crystal  space group  system  functional  remark  result  lab value
Ca2ZrTiO6  P4/mmm  -  GW (G₀W₀@r²SCAN)  -  calculated energy gap 3.59 eV  -
GaPbBi2  Fm-3m  -  LDA  without LO-TO splitting  ω_max(Γ) 75 cm⁻¹  -
β-cesium lead bromide  -  uniaxial ε_[001] = -3%, ε⊥ = 0  HSE06  -  calculated min. direct gap 2.467 eV; hole conductivity effective mass (directional harmonic mean) 0.199 m_0; energy relative to the unstrained structure 6.588 meV per atom; uniaxial stress (tension positive) -1.652 GPa  unstrained CsPbBr3 (Pnma): hole mass 0.24 m_e (single crystal, angle-resolved photoelectron spectroscopy)
W2VSnSe8  P3m1  at the lattice parameters of W2VSnS8  PBEsol+DMFT  -  largest lasting magnetic moment of any d shell in the paramagnetic regime 0.656 μ_B; max. instantaneous d moment 1.962 μ_B; quasiparticle mass enhancement factor m*/mb 1.396  -
AgF2H  R-3m  +1% biaxial strain in the (0001) plane  LDA  -  energy relative to the unstrained structure 0.206 meV per atom; average in-plane normal stress (+ tensile, − compressive) 0.290 GPa  -
TaNb2MoS8  Pmm2  +1% uniaxial strain along [100], other dimensions held  GFN1-xTB (tight binding)  -  calculated energy gap 0.00 eV  -
RbBiCl6  R-3m  -  PBEsol  -  electron effective mass m* 0.46 m_0  -
Co7Si  Fm-3m  -  PBEsol+DMFT  -  largest lasting magnetic moment of any d shell in the paramagnetic regime 0.731 μ_B; max. instantaneous d moment 1.628 μ_B; quasiparticle mass enhancement factor m*/mb 1.942  -
Ca2ZnSb2  C2/m  -  r2SCAN  -  V/N 27.4 Å³ per atom  -
BeCu2ZrS4  P1  -  r2SCAN  -  formation energy from the elements -1.03 eV per atom  -
CrFePt6  P4/mmm  +1.6% (110) biaxial strain  r2SCAN  -  electronic density of states near the Fermi level (within about 0.2 eV) 0.987 states/eV per atom; spin polarization ratio near the Fermi energy 34.62 %; maximum local spin moment 3.553 μ_B; energy relative to the unstrained structure 6.266 meV per atom; average in-plane normal stress (+ tensile, − compressive) 4.149 GPa  -
ordered Ta0.5Nb0.5N  Imm2  -3% (001) biaxial strain  PET-OMAD-S+D3(BJ) (machine-learned potential)  -  V/N 10.0 Å³ per atom  -
Hg2Be5S7  I-4m2  -  r2SCAN  -  electron effective mass m* 0.39 m_0  -
C16H6N4O4  P2_1  -  PET-OMAD-S+D3(BJ) (machine-learned potential)  -  min. optical phonon freq. at Γ (imag. as negative) 23.69 cm⁻¹  -
LiCo2IO6  R3  -  HSE06  -  lattice parameter a 5.127 Å; unit-cell edge length c 12.84 Å; ρ 5.927 g/cm³; mean nearest-neighbour distance 1.935 Å; minimum distance from Li to its nearest neighbors 2.153 Å; longest Li–X distance (X = first-shell neighbor) 2.200 Å  -
Mo3VSe3Te5  P3m1  -  HSE06  -  maximum local spin moment 1.394 μ_B  -
Y3RhAgPdGa3  P-6  -  r²SCAN+D3(BJ)  -  V/N 19.5 Å³ per atom  -
Si  C2/m  +3.6% biaxial strain in the (010) plane, other dimensions held  GFN1-xTB (tight binding)  -  hole conductivity effective mass (directional harmonic mean) 0.385 m_0; energy relative to the unstrained structure 27.38 meV per atom; average in-plane normal stress (+ tensile, − compressive) 4.779 GPa  unstrained Si (Fd-3m): hole mass 0.49 m_e (300 K)
Ti2RuNiSb2  I-42d  -  MACE-MPA-0 (machine-learned potential)  -  bulk modulus B 153 GPa  -
KBaSb  F-43m  -  SOGGA  -  GH 9.64 GPa; isotropic Young's modulus in the Voigt–Reuss–Hill (VRH) scheme 25.08 GPa; c11 36.70 GPa; c12 13.22 GPa; c44 8.45 GPa  -
Ca2RuAg3O6  C2/m  -  PBEsol+DMFT  -  calculated energy gap 0.95 eV  -
Sr2HfTiSe6  P4mm  at 1 GPa  WC  -  calculated energy gap 0.00 eV  -
In2Ga3AlAs6  C222  -1.5% (001) biaxial strain  r2SCAN  -  V/N 24.2 Å³ per atom  -
Mn2Mo3Pt2Ni3  P4/mmm  +2% (110) biaxial strain  r2SCAN  doubtful: the cells may be in different spin or electronic states, so their differences needn't come from the stated change  magnetization M 0.80 Bohr magnetons per atom  -
Fe3Sn  P6_3/mmc  -0.5% (10-10) biaxial strain  r2SCAN  -  calculated energy gap 0.00 eV  -
Y2ZrIr3  P4/mmm  -  LDA  -  V/N 18.3 Å³ per atom  -
rock-salt InSb  Fm-3m  at 1 GPa  vdW-DF3-opt2  -  bulk modulus B 55 GPa  InSb (zincblende, F-43m) at ambient pressure: bulk modulus 47 GPa
Lu2CuO4  I4/mmm  -  r2SCAN  -  electronic density of states near the Fermi level (within about 0.2 eV) 0.094 states/eV per atom  -
Ba5Al6  P-6m2  -  LDA+SOC  -  electronic density of states near the Fermi level (within about 0.4 eV) 0.675 states/eV per atom  -
Co2Ge3  C2/c  -  PBEsol  -  electronic density of states near the Fermi level (within about 0.2 eV) 0.438 states/eV per atom  -
W2IrPtNi2  P4mm  -  PET-OMat-S (machine-learned potential)  without LO-TO splitting  ω_max(Γ) 244 cm⁻¹  -
Y2C3N6  C2/m  -  r2SCAN  -  V/N 12.7 Å³ per atom  -